Simulation summary

| Crystal | Space group | Case | lab value | Functional | Remark | Result |
|---|---|---|---|---|---|---|
| Be1 Mn1 Ni2 | P4/mmm | - | - | r2SCAN | - | volumetric mass density 7.36 g cm⁻³; energy above the lowest-energy combination of other phases 12 meV per atom; E_coh per atom 4.45 eV atom⁻¹; electronic DOS g(E_F) 0.17 per eV per atom |
| O8 Pa1 Th3 | R-3m | - | - | r2SCAN | - | formation energy per atom -4.09 eV atom⁻¹ |
| O4 S2 Zr3 | Imm2 | - | - | HSE06 | - | theoretical band gap 3.38 eV |
| Cd1 Ce1 Cs1 Se3 | Cmcm | - | - | r2SCAN | - | formation energy per atom -1.63 eV atom⁻¹ |
| Cl4 Cu2 Hg1 | I-42m | - | - | HSE06 | - | theoretical min. direct gap 1.52 eV |
| Bi1 O6 Rb1 Ti2 | Imm2 | - | - | r2SCAN+rVV10 | - | net magnetic moment μ 0.00 μ_B/atom |
| Sb1 Te1 Y1 | P4/nmm | - | - | PBE | - | volumetric mass density 6.60 g cm⁻³; energy above the lowest-energy combination of other phases -50 meV per atom; E_coh per atom 4.22 eV atom⁻¹; electronic DOS g(E_F) 0.25 per eV per atom |
| SrAlGeH | P3m1 | - | - | a fit to the RPA's screening (on r2SCAN's bands) | - | inverse screening length 1.19 Å⁻¹ |
| I1 Li3 Te1 | P21/m | - | - | r2SCAN+rVV10 | - | formation energy per atom -1.22 eV atom⁻¹ |
| Al1 Cd1 Cs1 Se3 | C2221 | - | - | HSE06 | - | theoretical band gap 3.14 eV |
| NpOsPt | Cm | - | - | PBE | - | theoretical band gap 0.00 eV |
| ZnCo2Mn2S5 | P3m1 | - | - | r2SCAN+rVV10 | - | net magnetic moment μ 0.00 μ_B/atom |
| Na2 O2 | Pa-3 | - | Na2 O2 (P-62m): density 2.61 g/cm³ | r2SCAN | - | volumetric mass density 2.41 g cm⁻³; energy above the lowest-energy combination of other phases 68 meV per atom; E_coh per atom 3.09 eV atom⁻¹ |
| As1 Fe1 Te1 | P21/c | - | - | HSE06 | - | theoretical band gap 0.09 eV |
| Al1 Mo2 O6 V1 | R-3 | - | - | r2SCAN+U | - | volumetric mass density 5.74 g cm⁻³; energy above the lowest-energy combination of other phases 14 meV per atom |
| K3HTeO5 | P1 | - | - | HSE06 | - | theoretical band gap 4.39 eV |
| Co1 H3 Li1 | Pm-3m | - | - | r2SCAN | - | H Bader charge -0.44 e |
| La13Rh4Sb9Te4 | R3 | - | - | r2SCAN | - | net magnetic moment μ 0.00 μ_B/atom |
| CsRb3Cl4 | P4/mmm | - | - | r2SCAN+rVV10 | - | theoretical band gap 5.91 eV |
| Cs1 K1 Pa2 Se6 | R32 | - | - | r2SCAN+rVV10 | - | volumetric mass density 5.67 g cm⁻³; E_coh per atom 4.75 eV atom⁻¹ |
| Al1 Au1 Hf1 | F-43m | - | - | r2SCAN | - | formation energy per atom -0.60 eV atom⁻¹ |
| K2 Se3 | P21212 | - | K2 Se3 (Cmc21): density 3.31 g/cm³ (directly measured, not X-ray density) | r2SCAN | - | volumetric mass density 3.40 g cm⁻³; energy above the lowest-energy combination of other phases 41 meV per atom; E_coh per atom 2.77 eV atom⁻¹ |
| In3TiCl2F4 | P4/mmm | - | - | r2SCAN+U | - | net magnetic moment μ 0.00 μ_B/atom |
| La2 S2 Se1 | Pnma | - | - | r2SCAN | - | theoretical band gap 1.14 eV |
| B2 Cu2 S3 Se1 | Pmn21 | - | - | PBE | - | formation energy per atom -0.23 eV atom⁻¹ |
| MnRuAs | P-62m | transition: Curie | - | r2SCAN disordered spins | - | MFA Curie temperature from disordered spin configurations 884 K |
| Br1 O1 Sm1 | P4/nmm | - | - | PBE | 4f levels left out | theoretical band gap 4.60 eV |
| Fe2 Ni1 Si6 | Cmmm | - | - | PBE | - | volume per atom 12.8 Å3/atom |
| C1 Fe2 Ga2 La2 | C2/m | - | - | r2SCAN | - | volume per atom 19.3 Å3/atom |
| Fe1 O2 Rb1 | I-42d | - | Fe1 O2 Rb1 (Pbca): ordered moment 3.925 μB (for Fe, neutron powder diffraction) | r2SCAN | - | maximum local magnetic moment 3.49 μB; net magnetization 0.00 T; magnetic energy difference ΔE = E_other − E_FM (lowest-energy other order) -464.5 meV per magnetic atom |
| Fe4 Li1 O8 Sc1 | R3m | - | - | r2SCAN | - | volumetric mass density 4.45 g cm⁻³; energy above the lowest-energy combination of other phases 81 meV per atom; E_coh per atom 5.43 eV atom⁻¹ |
| Ag2 K2 S4 Si1 | Fddd | - | - | r2SCAN, on the structure from r2SCAN+rVV10 | - | high-frequency dielectric constant calculated with r2SCAN 4.56 |